rhombohedral ZnSiN2(11-20) (R3m) (slab thickness = 7.7 Å) was studied in DFT-PBEsol, where its avg. NN distance r_NN equals 1.764 Å, its z_max − z_min of the slab's atomic positions equals 6.837 Å and its shortest interatomic contact equals 1.643 Å. Within DFT-PBE, a two-dimensional structure of GeBiSbTeSe3 (remark: doubtful) is found to have a CBM depth below vacuum of 4.7 eV. Within DFT-PBE, the neutral point defect Sc_Al in trigonal ScAlN2 (P3m1) (vs. pure elements, 36 atoms/cell) (remark: doubtful: it includes the strain energy of another functional's geometry) is found to have a formation enthalpy of -1.0 eV. A neutral Se vacancy in MgPbSeTe (R3m) (28-atom cell, from the pure elements) was studied in PW91 (remark: doubtful: it includes the strain energy of another functional's geometry), where its formation enthalpy equals 2.5 eV. Within PBE+D3(BJ), a two-dimensional structure of monoclinic BiGaTa2Se8 (P2) (1L nanosheet) is found to have a CBM depth below vacuum of 5.2 eV. orthorhombic Mn3Pd2Au(010) (Cmmm) (slab thickness = 12.0 Å) was studied in DFT-PBE, where its magnetic moment equals 2.2 μB/atom. monoclinic Sb4SeTe5(010) (C2/m) (slab thickness = 6.3 Å) was studied in DFT-PBE, where its γ_surf equals 0.4 J m⁻². Mn2Fe3 (C2/m) was studied in SevenNet-0 (machine-learned potential), where its ΔH_f equals 0.0 eV per atom. monoclinic YScNb2O8 (P2) was studied in MACE-MPA-0+D3(BJ) (machine-learned potential), where its highest zone-center phonon frequency of the computed cell equals 782.7 cm-1. Within DFT-PBEsol, AlB2-type MoB2 is found to have a mean atomic volume of 9 A^3/atom. When MoB2 (P6/mmm) is measured, the volume is 8.27 Å³/atom (diffraction). Within DFT-PBEsol, the point defect Te_S in a sheet of TiSSe (site fraction 1/12) is found to have a substitution energy of 1.1 eV. Within r2SCAN+rVV10+SOC, the point defect In_Pd in monoclinic PdNiSi2 (P21/m) (site fraction 1/8) (remark: doubtful: it includes the strain energy of another functional's geometry) is found to have a substitution energy of 2.9 eV.